DFT results

## zirconium silicon sulfide (ZrSiS) (P4/nmm)
BEEF-vdW results
cell volume per atom: 17.2 Å3/atom
experiment: volume = 16.86 Å³/atom (diffraction)

## Ru2USi2 (I4/mmm)
B3LYP results
remark: without LO-TO splitting
highest optical phonon frequency at Γ: 374 1/cm
experiment: highest zone-centre phonon = 434 cm⁻¹ (body-centred tetragonal, single crystal, 300 K, Raman scattering)

## terbium iron garnet (Tb3Fe5O12)
revTPSS results
cell volume per atom: 11.8 Å3/atom
experiment: volume = 12.02 Å³/atom (diffraction)

## zinc-blende CdTe (F-43m)
LAK results
orientation-averaged shear modulus G: 13.2 GPa
isotropic Young's modulus: 35.3 GPa
isotropic Poisson's ratio: 0.338
elastic constant C11: 47.5 GPa
elastic constant C12: 30.5 GPa
elastic constant C13: 30.5 GPa
experiment: shear modulus = 14.2 GPa, Young's modulus = 38.4 GPa, Poisson's ratio = 0.41 (zincblende), C11 = 53.3 GPa (cubic, single crystal, 300 K, ultrasonic or resonance frequency), C12 = 36.8 GPa (298 K)

## cadmium stannate (Cd2SnO4) (Pbam)
MS2 results
cell volume per atom: 12.7 Å3/atom
experiment: volume = 12.51 Å³/atom (diffraction)

## gallium tribromide (GaBr3) (P2_1/c)
MS2 results
cell volume per atom: 36.7 Å3/atom
experiment: volume = 32.76 Å³/atom (diffraction)

## chalcopyrite copper gallium telluride (I-42d)
BEEF-vdW results
K_0: 42 GPa
experiment: bulk modulus = 44 GPa (chalcopyrite)

## B1 silver(I) fluoride
vdW-DF2 results
lattice parameter a: 5.119 Å
experiment: a = 4.92 Å (cF8)

## cubic tricobalt tetroxide
optB86b-vdW results
remark: without LO-TO splitting
highest optical phonon frequency at Γ: 632 1/cm
experiment: highest zone-centre phonon = 691 cm⁻¹ (spinel, 312 K, A1g, Raman-active modes only)

## Heusler FeCo2Ge
HSEsol results
cell volume per atom: 11.3 Å3/atom

## vacancy-ordered double perovskite cesium tellurium bromide
DFT-PBEsol results
computed E_gap: 1.91 eV
experiment: optical gap = 1.9 eV (powder, absorption edge)

## m-gallium telluride
DFT-PBE results
lattice parameter a: 18.996 Å
b: 4.140 Å
length of lattice vector c: 11.141 Å
crystallographic angle β: 109.45 degrees
experiment: a = 17.404, b = 4.077, c = 10.456 Å (on the paper's own axes)

## rock-salt calcium telluride (Fm-3m)
r2SCAN+D4 results
K_0: 41 GPa
experiment: bulk modulus = 41.8 GPa (rocksalt)

## CdCs2Ge3Se8 (P2_12_12_1)
HSE06+D3 results
lattice parameter a: 7.639 Å
b: 12.283 Å
length of lattice vector c: 17.646 Å
experiment: a = 7.705, b = 12.682, c = 17.821 Å (293 K, diffraction, on the paper's own axes)

## Lu7CsS11 (Cmce)
optB88-vdW results
computed E_gap: 1.85 eV

## yttrium hexaboride (YB6) (Pm-3m)
vdW-DF3-opt2 results
longitudinal sound speed: 8.63 km s⁻¹
speed of sound (shear): 4.57 km s⁻¹
Θ_D: 639 K
experiment: Debye temperature = 706 K (CaB6-type cubic, single crystal, calorimetric, low-temperature specific heat)

## 1:2 ordered perovskite barium magnesium niobate
r2SCANh results
lattice parameter a: 5.772 Å
length of lattice vector c: 7.084 Å
experiment: a = 5.77, c = 7.08 Å (hexagonal perovskite, ceramic, X-ray diffraction)

## PbRh (P6/mmm)
PBE0 results
cell volume per atom: 20.7 Å3/atom
experiment: volume = 20.61 Å³/atom (diffraction)

## europium(III) tungstate (Eu2W3O12) (C2/c)
r2SCAN+rVV10 results
lattice parameter a: 7.625 Å
b: 11.312 Å
length of lattice vector c: 11.439 Å
crystallographic angle β: 109.30 degrees

## α-Fe2O3 (R-3c)
DFT (LDA) results
remark: in its own antiferromagnetic order
total magnetic moment per atom: 0.00 μB per atom
experiment: saturation moment per atom = 0.002 μB (α (hematite), in a saturating field, along perpendicular to [111], weak ferromagnetic moment of canted antiferromagnet)

## copper indium telluride (CuInTe2) (I-42d)
BEEF-vdW results
orientation-averaged shear modulus G: 17.7 GPa
isotropic Young's modulus: 46.0 GPa
isotropic Poisson's ratio: 0.301
elastic constant C11: 53.2 GPa
elastic constant C12: 31.6 GPa
elastic constant C13: 30.9 GPa
experiment: Young's modulus = 64 GPa (chalcopyrite, ultrasound), Poisson's ratio = 0.313

## La4FeSb2Se10 (Pbcm)
DFT-r2SCAN results
remark: in its own antiferromagnetic order
total magnetic moment per atom: 0.00 μB per atom

## double hexagonal close-packed lanthanum
DFT-PBEsol results
cell volume per atom: 33.9 Å3/atom
experiment: volume = 37.42 Å³/atom (diffraction)

## B1 potassium chloride
B3LYP results
computed smallest direct gap: 6.60 eV
experiment: band gap = 8.7 eV